First-principles data

We ran HSE06 on tetragonal BaLaO2Br (space group I4mm) and found that its calculated min. direct gap is 4.732 eV. We ran r2SCAN0 on berndtite (tin disulfide) (space group P-3m1) and found that its calculated min. direct gap is 3.758 eV. When it is measured, the smallest direct gap is 2.88 eV (optical measurement). When orthorhombic Li12As2BiP (space group Imm2) is calculated with LDA, the calculated min. direct gap is 1.218 eV. When titanium dioxide(B) (+2.25% shear strain between [001] and [010]) is calculated with HSE06, the calculated min. direct gap is 4.646 eV, the elastic strain energy is 1.243 meV/atom and the stress in shear is 1.496 GPa. Measurements on unstrained TiO2 (anatase, I41/amd) find a smallest direct gap of 3.5 eV. We ran HSE06 on KMg4PAs2 (space group P4/mmm) (at 1 GPa) and found that its calculated min. direct gap is 1.885 eV and its hole effective mass (harmonic mean over directions) is 0.588 m₀. When monoclinic Al2Mg3P4 (space group C2/c) (at 3 GPa) is calculated with PBEsol, the calculated min. direct gap is 1.355 eV. When Ti6SiC2F6 (space group P-31m) is calculated with HSE06, the calculated min. direct gap is 0.381 eV. We ran HISS+SOC on rhombohedral InBiSe3 (space group R3m) and found that its calculated min. direct gap is 0.928 eV and its hole effective mass (harmonic mean over directions) is 0.383 m₀. We ran ωB97X on monoclinic SnSrCs2GeTe4 (space group Cm) and found that its calculated min. direct gap is 5.157 eV. We ran GW (G₀W₀@r2SCAN) on monoclinic C14H24Ge2 (space group C2/m) and found that its calculated min. direct gap is 7.568 eV. When TlAu2PO4 (space group I-42m) (on the lattice of KAu2PO4) is calculated with PBEsol, the calculated min. direct gap is 0.744 eV. We ran HSE06 on orthorhombic tin telluride (space group Pnma) (-0.5% uniaxial strain along [010]) and found that its calculated min. direct gap is 0.967 eV. Experimentally, unstrained SnTe (Fm-3m) has a band gap of 0.3 eV (0 K).